compound & symmetry & system & theory & result & observed \\
\hline
tetragonal LiBeAs & #129 & - & DFT (r2SCAN) & V/N 14.4 Å³/atom & volume 14.57 Å³/atom (diffraction) \\
α-Fe₂O₃ & #167 & - & r2SCAN+U & max. atomic moment 3.89 μ_B; μ0M 0.00 T; energy by which FM order is favored over the best competing order -253.8 meV per magnetic atom & ordered moment 4.9 μB (α, for Fe), saturation magnetisation 0.00276 T (hematite, weak net moment of antiferromagnet) \\
cubic Hf₆Co₂₃ & #225 & - & r2SCAN+rVV10 & bulk modulus B 187 GPa & - \\
rhombohedral Ba₂La₂MgTi₃O₁₂ & #166 & - & a fit to the RPA's screening (on r2SCAN's bands) & inverse screening length 1.44 Å⁻¹ & - \\
rhombohedral TlTaBr₃Cl₃ & #160 & - & r2SCAN+rVV10 & theoretical density 4.75 g/cm^3; formation energy with respect to competing phases 31 meV per atom; E_coh per atom 3.68 eV per atom & - \\
orthorhombic ordered Mg₀.₄Cd₀.₂Zn₀.₄Se & #44 & - & hybrid DFT (HSE06) & theoretical minimum direct band gap 2.46 eV & - \\
triclinic ordered Ba₀.₂₅Sr₀.₇₅CaCoP₂O₈ & #1 & - & r2SCAN+U & V/N 12.8 Å³/atom & - \\
monoclinic ZrSnO₄ & #13 & - & G0W0 with spin-orbit coupling & theoretical band-gap energy 5.77 eV & - \\
geikielite (MgTiO₃) & - & (101̄7)-oriented surface & r2SCAN+rVV10 & surface formation energy 1.39 J/m^2 & - \\
orthorhombic TaFeSi & #62 & - & DFT (LDA) & V/N 12.8 Å³/atom & - \\
cubic PbGe₇ & #215 & - & r2SCAN+rVV10 & bulk modulus B 63 GPa & - \\
tetragonal MgTi₄N₅ & #87 & (001)-oriented surface & DFT (r2SCAN) & r²SCAN adsorption energy E_ads of molecularly adsorbed N₂ -0.23 eV & - \\
rhombohedral Zr₅C₄O & #166 & - & DFT (r2SCAN) & bulk modulus B 219 GPa & - \\
tetragonal Mg₂₄CdZn₄Ni₃O₃₂ & #139 & - & r2SCAN+U & bulk modulus B 172 GPa & - \\
monoclinic Li₂Cd₃O₄ & #12 & - & DFT (r2SCAN) & theoretical density 6.21 g/cm^3; formation energy with respect to competing phases 38 meV per atom; E_coh per atom 3.43 eV per atom & - \\
monoclinic NiRuS₄ & #14 & interstitial H atom (Hᵢ) & DFT (r2SCAN) & binding energy of a single interstitial H atom -1.24 eV; ΔV_rel(H_i) 5.8 Å^3; change in the cell's net magnetic moment due to a single hydrogen interstitial 1 μ_B & - \\
triclinic CuAl₈Si₇O₂₈ & #1 & - & DFT (r2SCAN) & theoretical density 3.27 g/cm^3; formation energy with respect to competing phases 76 meV per atom; E_coh per atom 6.20 eV per atom & - \\
monoclinic Tb₂Ir₂Hg & #15 & - & DFT-PBEsol & bulk modulus B 119 GPa & - \\
La3Ga5SnO14 & P321 & - & DFT (r2SCAN) & net spin moment 0.00 μB per atom & - \\
rhombohedral BaHf(BO₃)₂ & #167 & - & r2SCAN+rVV10 & ΔEf -3.25 eV per atom & - \\
cubic CoGaSn & #216 & - & DFT (r2SCAN) & bulk modulus B 121 GPa & - \\
orthorhombic MoNi₂Rh & #25 & - & DFT (r2SCAN) & modulus of elasticity in shear 97 GPa; Young's modulus (Y) 260 GPa & - \\
tetragonal Fe₄Co₅ & #139 & (310)-oriented surface & DFT (r2SCAN) & workfunction 4.07 eV & - \\
orthorhombic Sr₂IrAl & #38 & - & DFT (r2SCAN) & theoretical density 5.59 g/cm^3; formation energy with respect to competing phases 146 meV per atom; E_coh per atom 3.95 eV per atom; electronic DOS g(EF) 0.46 per eV per atom & - \\